Formula & Symmetry & Case & Functional & Remark & Result & experimental value \\
\hline
Sn3 Te4 Zn1 & R-3m & - & DFT (PBEsol) & - & formation energy -0.2 eV atom⁻¹ & - \\
HfTi5Ge4 & P4/m & - & DFT-LDA & - & DOS within ~0.2 eV of EF 0.867 states/eV per atom & - \\
As4 Be1 Hg1 Si2 & I-4 & - & MACE-MPA-0 (machine-learned potential) & - & GH 29.84 GPa; polycrystalline Young's modulus (Hill) 78.52 GPa; elastic tensor component C11 100.9 GPa; elastic tensor component C12 57.63 GPa; elastic tensor component C13 56.50 GPa; elastic tensor component C33 96.75 GPa & - \\
aluminum orthoarsenate & P1 & - & HSE06 hybrid DFT & - & configurational energy (C2221 ordering taken as zero) 177.9 meV per atom & - \\
Al5 As4 Ga3 Sb4 & Cm & - & r2SCAN meta-GGA & - & formation energy -0.2 eV atom⁻¹ & - \\
Cd1 Hg1 S1 Te1 & R3m & -2% biaxial strain in the (0001) plane & Stillinger-Weber (force field) & - & E_strained − E_unstrained 6.538 meV per atom; ⟨σ∥⟩ (tension positive) -1.807 GPa & - \\
NiAs-type AlAs & P63/mmc & -2% uniaxial strain along [0001] & LDA+SOC & - & DOS within ~0.2 eV of EF 0.161 states/eV per atom; mean Fermi velocity ⟨vF⟩ 7.496 10⁵ m/s & - \\
Br6 Ca1 Sb1 Tl1 & P312 & - & DFT (PBEsol) & - & calculated bandgap energy 2.5 eV & - \\
Ca1 H2 Se2 & P-3m1 & - & rVV10 & - & atomic volume 22 Å³ per atom & - \\
Cr3Al4In4 & Cm & - & optB88-vdW & not the ground state & magnetic moment per atom 0.7 μ_B/atom & - \\
Hf4 S2 Se5 Te1 & P3m1 & - & r²SCAN+D3(BJ) & - & DOS within ~0.4 eV of EF 0.171 states/eV per atom & - \\
MnAl2Ga & P63/mmc & spins parallel & MGGAC & - & magnetic moment per atom 0.5 μ_B/atom & - \\
Cd3 Ga3 Ge2 Pt1 & P-62m & at 3 GPa & HSE06 hybrid DFT & - & calculated bandgap energy 0.0 eV & - \\
Cd1 La2 Mn1 O6 & R3 & R3 order with 57% unlike pairs & r²SCAN+rVV10 & doubtful & hole effective mass mh* harmonically averaged over directions 3.174 m0 & - \\
Sc1 Si1 Te3 & P-31m & - & r²SCAN+D3(BJ)+SOC & - & atomic volume 30 Å³ per atom & - \\
Co3AgCu2 & P3m1 & - & DFT (PBEsol) & - & DOS within ~0.2 eV of EF 0.739 states/eV per atom; spin polarization near the Fermi level -56.54 %; max. atomic spin moment ms 1.639 μB & - \\
Br1 H3 Sn1 & Cmc21 & - & GLLB-SC & - & average electron effective mass 0.55 m0 & - \\
Co2 Cu2 Mo1 Ti3 & P4mm & - & EAM (force field) & without LO-TO splitting & maximum zone-center phonon frequency (no LO-TO splitting) 301 1/cm & - \\
Cs2 Hg2 Te3 & C2/m & - & DFT (PBEsol) & - & atomic volume 41 Å³ per atom & - \\
Cr1 Hf2 Mn1 Zr2 & Cmcm & - & DFT (PBEsol) & - & formation energy 0.1 eV atom⁻¹ & - \\
C6H10Cl4N4Pt & P-1 & at 1.5 GPa & rVV10 & - & atomic volume 11 Å³ per atom & C6H10Cl4N4Pt (P-1) at ambient pressure: volume 12.77 Å³/atom (293 K, diffraction) \\
Au8 Cd3 & C2/m & on the lattice of Au8Ag3 & HSE06 hybrid DFT & - & DOS within ~0.4 eV of EF 0.240 states/eV per atom & - \\
Co2InAg3Au4 & Amm2 & - & r2SCAN meta-GGA & not the ground state & DOS within ~0.2 eV of EF 0.367 states/eV per atom; spin polarization near the Fermi level -20.15 %; max. atomic spin moment ms 2.145 μB & - \\
Mg2RuH6 & Fm-3m & +1% uniaxial strain along [111] & r2SCAN meta-GGA & - & calculated bandgap energy 3.5 eV & - \\
Ge1 Nb2 Se2 & R-3m & -3.6% uniaxial strain along [1-100] & rev-vdW-DF2 & - & DOS within ~0.2 eV of EF 0.681 states/eV per atom; E_strained − E_unstrained 8.191 meV per atom; uniaxial stress σ (positive in tension) -3.180 GPa & - \\
potassium metatantalate & Pnma & at 3 GPa & GLLB-SC & - & average electron effective mass 1.32 m0 & KTaO3 (perovskite, Pm-3m) at ambient pressure: electron mass 0.69 m_e \\
Cd2 Fe3 Ti1 & P4/mmm & on the lattice of TiFe3Al2 & r²SCAN-L & - & magnetic moment per atom 0.7 μ_B/atom & - \\
V3RuNi3Si5 & R3m & - & BEEF-vdW & - & DOS within ~0.4 eV of EF 0.638 states/eV per atom; spin polarization near the Fermi level -2.01 %; max. atomic spin moment ms 0.399 μB & - \\
Cu7 Rh2 & P-31m & - & PBEsol+SOC & - & DOS within ~0.2 eV of EF 0.510 states/eV per atom & - \\
Ag6 Cd1 Ga1 & P4/mmm & on the lattice of Ag6ZnGa & HSE06 hybrid DFT & - & calculated bandgap energy 0.0 eV & - \\
HfTiN & P4/nmm & - & HSE06 hybrid DFT & - & calculated bandgap energy 0.0 eV & - \\
Hf6PtSn & R-3 & - & r2SCAN meta-GGA & - & mass density 14.10 g/cc; mean nearest-neighbour distance 2.759 Å & - \\